Simulation summary

Crystal & Space group & Case & Theory & Remark & Result & expt. \\
\hline
Mn$_2$Fe$_5$In & I4/mmm & - & DFT (PBEsol) & - & compression modulus 180 GPa & - \\
EuCa$_2$Ga$_4$ & Immm & - & DFT (PBEsol) & - & near-Fermi-level density of states (DOS, window half-width ≈ 0.2 eV) 1.079 states/eV per atom; spin polarisation in the vicinity of the Fermi level 59.05 %; maximum site-projected spin moment 6.512 Bohr magnetons & - \\
beta-CrPO$_4$ & - & treated as non-magnetic & WC & doubtful: it includes the strain energy of another functional's geometry & energy difference ΔE relative to the ferromagnetically initialised solution 1406 meV per Cr atom & - \\
FeN & I4/mmm & - & PET-OMat-S (machine-learned potential) & - & cell volume per atom 8.2 Å³ per atom & FeN (F-43m): volume = 9.99 Å³/atom (diffraction) \\
MnCo$_4$Te$_6$ & R-3 & -2% (0001) biaxial strain & r2SCAN meta-GGA & not the ground state; doubtful & cell volume per atom 20.3 Å³ per atom & - \\
Y2Co3RuGe4 & P-4m2 & - & PET-OMat-S (machine-learned potential) & - & cell volume per atom 16.5 Å³ per atom & - \\
VCoGe & P4/nmm & - & r2SCAN meta-GGA & - & formation enthalpy -0.01 eV per atom & - \\
Y$_3$Sc$_2$SiTe$_5$ & C2/m & - & DFT (PBEsol) & - & near-Fermi-level density of states (DOS, window half-width ≈ 0.4 eV) 0.290 states/eV per atom & - \\
ordered Rb$_{1.5}$K$_{0.5}$HgPb & Pm & - & r2SCAN meta-GGA & - & compression modulus 13 GPa & - \\
Co$_7$CuN$_2$ & P4/mmm & - & HSE06 hybrid DFT & - & net magnetic moment μ 1.24 μB/atom & - \\
Na4SrTe2F2 & P4/mmm & at 4 GPa & SevenNet-0+D3(BJ) (machine-learned potential) & - & cell volume per atom 23.8 Å³ per atom & - \\
Ru4CoPtAl6 & P4/mmm & +0.5% biaxial strain in the (001) plane & PET-OMat-S (machine-learned potential) & - & strain energy 0.640 meV atom⁻¹; mean in-plane stress (negative in compression) 1.524 GPa & - \\
W3Pt & Pm-3n & +2% biaxial strain in the (001) plane & vdW-DF-cx & - & near-Fermi-level density of states (DOS, window half-width ≈ 0.2 eV) 0.945 states/eV per atom & - \\
Ca$_2$MnO$_4$ & I4/mmm & - & WC & not the ground state & near-Fermi-level density of states (DOS, window half-width ≈ 0.2 eV) 0.214 states/eV per atom; spin polarisation in the vicinity of the Fermi level 99.76 %; maximum site-projected spin moment 2.501 Bohr magnetons & ordered moment = 2 μB (tetragonal, for Mn, 4.2 K) \\
C14H10Al2Cl4O4 & P-1 & - & DD-RSH-CAM+SOC & - & calculated E$_g$ (direct) 6.002 eV & - \\
ordered MoSSe$_{0.5}$Te$_{0.5}$ & P3m1 & -3% (0001) biaxial strain & GW (G₀W₀@PBE) & - & calculated energy band gap 1.14 eV & - \\